Q: What does r²SCANh give for Bi6Cu3S10I (Pnma)?
A: The cell parameter a is 17.592 Å, the length of lattice vector b is 3.998 Å and the cell length c is 27.468 Å.
As measured, it has a = 17.476, b = 4.008, c = 27.391 Å (296 K, diffraction, on the paper's own axes).

Task: estimate the revPBE+D3 result for antifluorite dilithium sulfide (Fm-3m, cubic).
Answer: cell parameter a 5.499 Å
Experimentally, Li2S (Fm-3m) has a = 5.71 Å (fluorite, X-ray diffraction).

Task: estimate the DFT (LDA) result for monoclinic samarium sesquioxide.
Answer: cell parameter a 13.915 Å, length of lattice vector b 3.577 Å, cell length c 8.717 Å and crystallographic angle β 99.53 deg
When it is measured, a = 14.16, b = 3.621, c = 8.84 Å (powder X-ray diffraction, on the paper's own axes).

Task: estimate the MS2 result for monoclinic Cu2GeS3 (Cc).
Answer: cell parameter a 6.412 Å, length of lattice vector b 11.209 Å, cell length c 6.437 Å and crystallographic angle β 108.95 deg
In experiments on Cu2GeS3 (Cc), a = 5.3 Å (on the paper's own axes).

Task: estimate the revTPSS result for CaZnOS (P63mc).
Answer: cell parameter a 3.762 Å and cell length c 11.341 Å
Experiment gives CaZnOS (P63mc) a = 3.757, c = 11.404 Å.

Q: What does DFT-PBEsol give for delta-diyttrium trisulfide?
A: The cell parameter a is 10.095 Å, the length of lattice vector b is 3.981 Å, the cell length c is 17.393 Å and the crystallographic angle β is 98.66 deg.

Q: What does PBE+D3 give for rock-salt scandium(III) nitride (Fm-3m, cubic)?
A: The cell parameter a is 4.471 Å.
Experiment gives it a = 4.502 Å (rocksalt).

Q: What does MS2 give for alpha-calcium metal?
A: The cell parameter a is 5.529 Å.
Measurements on Ca (Fm-3m) find a = 5.588 Å (α, 299 K).

Q: What does BEEF-vdW give for chromium monoboride (CrB) (Cmcm, orthorhombic)?
A: The cell parameter a is 2.928 Å, the length of lattice vector b is 7.849 Å and the cell length c is 2.916 Å.
Measurements on CrB (Cmcm) find a = 2.978, b = 7.87, c = 2.935 Å (on the paper's own axes).

Task: estimate the HSE06+D3 result for Al2SiO4(OH)2 (Pnma).
Answer: cell parameter a 8.905 Å, length of lattice vector b 8.462 Å and cell length c 4.634 Å

Task: estimate the r²SCAN+rVV10 result for copper iron disulfide (CuFeS2) (I-42d, tetragonal).
Answer: cell parameter a 5.242 Å and cell length c 10.348 Å
When it is measured, a = 5.29, c = 10.425 Å (polycrystal, powder X-ray diffraction).

Task: estimate the BEEF-vdW result for α-manganous sulfide.
Answer: cell parameter a 5.213 Å
In experiments on MnS (Fm-3m), a = 5.192 Å (NaCl type (B1), 130 K).